Formula, Symmetry, System, Functional, Remark, Result, experimental value
Mg2CdZnO4(100) surface, #121, 9.4 Å thick, r²SCAN+D3(BJ)-ATM, -, calculated smallest valence-to-conduction band gap at the same k-point 0.328 eV, -
Ga2O3(010) surface, #60, 10.0 Å thick, HSEsol, -, calculated E_gap 2.64 eV, "bulk Ga2O3 (β, C2/m): optical gap 4.55 eV (single crystal, (010) face, UV transmission)"
anatase HfO2(110) surface, -, 5.6 Å thick, GGA-PBEsol, -, surface energy per unit area 1.66 J m-2, -
Zr3CoGe2, #62, -, HSE, -, calculated E_gap 0.00 eV, -
Mg4Ag3, #148, "neutral V_Mg center (next to 6 Ag and 8 Mg), 28 atoms/cell", vdW-DF-cx, -, electronic density of states near the Fermi level (within about 0.4 eV) 0.317 states/eV per atom, -
VMo5(100) surface, #65, 8.8 Å thick, vdW-DF3-opt2, doubtful: it includes the strain energy of another functional's geometry, surface energy per unit area 3.15 J m-2, -
Ba2BiSbO6, #148, -, GW (G0W0 from r²SCAN), -, calculated E_gap 3.09 eV, -
YNi4Ga2Al(10-10) surface, #166, 5.8 Å thick, GGA-PBEsol, -, E_vac − E_F 4.14 eV, -
Ti2Ga5(100) surface, #127, 13.6 Å thick, GGA-PBEsol, -, calculated E_gap 0.00 eV, -
NaLuSe2, R-3m, "(11-20) surface, 4.0 Å film", sX-LDA, doubtful: it includes the strain energy of another functional's geometry, surface energy per unit area 0.68 J m-2, -
Mg3Cd3Se4Te2, #1, "neutral V_Cd center (site 2 of 3), 24 atoms/cell", GGA-PBEsol, "doubtful: the moment doesn't fit the electron count, so bands are partly filled on this k-mesh", total spin moment per cell 1.007 μ_B; maximum atom-resolved spin moment 0.161 μ_B, -
YRhGe, #62, -, r²SCAN+D3(BJ), -, electronic density of states near the Fermi level (within about 0.4 eV) 0.471 states/eV per atom, -
HfCoSi, #62, "neutral Co_Si center, pure-element reservoirs, 24-atom supercell", HSE, doubtful: it includes the strain energy of another functional's geometry, energy of formation 3.18 eV, -
Ru4Al3B2, #123, -, r²SCAN, -, electronic density of states near the Fermi level (within about 0.4 eV) 0.256 states/eV per atom, -
CoPdNi4, #156, -, r²SCAN, -, total magnetic moment per atom 0.84 μ_B/atom, -
Sn4S3SeTe4, #156, -, rVV10, -, electronic density of states near the Fermi level (within about 0.4 eV) 0.491 states/eV per atom, -
Nb3Se4, #176, "P_Se center (6-fold site), 1-in-24 replacement", HSE, -, electronic density of states near the Fermi level (within about 0.4 eV) 0.307 states/eV per atom, -
GdPd2In, Fm-3m, -, GGA-PBEsol, -, cell parameter a 6.730 Å; ρ 10.57 g/cc; average nearest-neighbour interatomic distance 2.914 Å; shortest interatomic distance 2.914 Å, a = 6.756 Å (diffraction)
CaYSn2, #123, "Ge_Sn center, 1-in-16 replacement", GGA-PBEsol, -, electronic density of states near the Fermi level (within about 0.4 eV) 0.595 states/eV per atom, -
CrSb3Se6S2, #12, -, mBEEF, doubtful: it includes the strain energy of another functional's geometry, formation energy from the elements -0.26 eV per atom, -
VMo, #59, "Ta_V center (next to 8 Mo and 6 V), 25% Ta substitution", vdW-DF-cx, -, electronic density of states near the Fermi level (within about 0.4 eV) 0.843 states/eV per atom, -
PtAg, -, "thin (110)-oriented layer, parent-cubic {100} orientation, thickness of about 8 Å, with replacement of the outermost silver by cadmium", GGA-PBEsol, doubtful, E_vac − E_F 4.78 eV, -
FrTlCl3(110) surface, #225, 7.8 Å thick, HSE, -, calculated smallest valence-to-conduction band gap at the same k-point 3.311 eV, -
Y3CBi(10-10) surface, #194, 11.7 Å thick, LDA, doubtful: it includes the strain energy of another functional's geometry, surface energy per unit area 0.81 J m-2, -
MoO3-II, #11, "Lu_Mo center, 1-in-8 replacement", TM, -, total spin moment per cell 3 μ_B; maximum atom-resolved spin moment 1.210 μ_B, -
WMo4Ge10, Fmmm, "(010) surface, 8.2 Å film", HSEsol, doubtful: it includes the strain energy of another functional's geometry, surface energy per unit area 1.95 J m-2, -
CoI3, #12, "Br_I center (site 1 of 2), 1-in-24 replacement", HSE, -, calculated largest energy gap near the Fermi level 1.610 eV; calculated energy separation between the highest filled and lowest empty states 1.610 eV, -
wurtzite-derived Mg2PN3, -, "Sb_Mg center, 25% Sb substitution", GGA-PBEsol, "doubtful: the moment doesn't fit the electron count, so bands are partly filled on this k-mesh", calculated largest energy gap near the Fermi level 0.464 eV; calculated energy separation between the highest filled and lowest empty states 0.000 eV, "undoped Mg2PN3 (Cmc21): optical gap 5.0 eV (at an unstated temperature, by diffuse reflectance spectroscopy)"
Hg4ZnSe2Te3, #160, -, r²SCAN, -, mean atomic volume 31.7 Å^3/atom, -
K2PbMo2O8, #166, -, GGA-PBEsol, doubtful, m_e* 1.46 m_0, -
BaCuSn2, Cmcm, "(001) surface, 4.6 Å film", vdW-DF-C09, -, E_vac − E_F 3.17 eV, -
Y4IrAg3, P4/mmm, -, PET-OMat-S (machine-learned potential), -, compression modulus 73 GPa, -